DFT results

* cubic Hf₃In (Pm-3n), at 6 GPa: HSE06 cell volume per atom 20.9 Å^3/atom
* CsSnBr3 (I4/mcm): MACE-MPA-0 (machine-learned potential) cell volume per atom 40.5 Å^3/atom
* tetragonal Zr₃PbO₈ (I-42m): r2SCAN cell volume per atom 11.7 Å^3/atom
* tetragonal LiCa₂PSe (P4/mmm), -1.5% biaxial strain in the (001) plane: PET-OMat-S (machine-learned potential) cell volume per atom 25.7 Å^3/atom
* tetragonal ordered Cd₀.₂₅Hg₀.₇₅Te (I-42m), at 1 GPa: r2SCAN cell volume per atom 34.6 Å^3/atom
* Mn (R-3m): MEAM (force field) cell volume per atom 12.5 Å^3/atom; vs measured: Mn (I-43m): volume 12.20 Å³/atom (diffraction)
* cubic Mg₃Lu (Fm-3m): SevenNet-0 (machine-learned potential) cell volume per atom 24.0 Å^3/atom
* InGa2Al3Sb6 (P3m1), at 2 GPa: MACE-MPA-0 (machine-learned potential) cell volume per atom 29.7 Å^3/atom
* tetragonal CaGaAlS₄ (P4/nbm): r2SCAN cell volume per atom 22.1 Å^3/atom
* Pb2Sn3HgSe6 (Cm): PBEsol cell volume per atom 26.4 Å^3/atom
* monoclinic HfMoSn₂S₈ (C2/m): r2SCAN+SOC cell volume per atom 23.1 Å^3/atom
* CoSi (Pnma), -0.5% uniaxial strain along [010]: optB86b-vdW cell volume per atom 11.5 Å^3/atom
* monoclinic LiC₂Se₂ (C2/m): PBEsol cell volume per atom 20.3 Å^3/atom
* monoclinic Ag₂Ga₂STe₃ (C2), at 1.5 GPa: r2SCAN cell volume per atom 27.3 Å^3/atom
* zincblende zinc selenide (F-43m), +1% biaxial strain in the (110) plane: PET-MAD-S 1.6 (machine-learned potential) cell volume per atom 23.0 Å^3/atom; vs measured: unstrained ZnSe (F-43m): volume 22.76 Å³/atom (diffraction)
* HgZnSn2Bi4 (I-4): PET-OMAD-S (machine-learned potential) cell volume per atom 35.7 Å^3/atom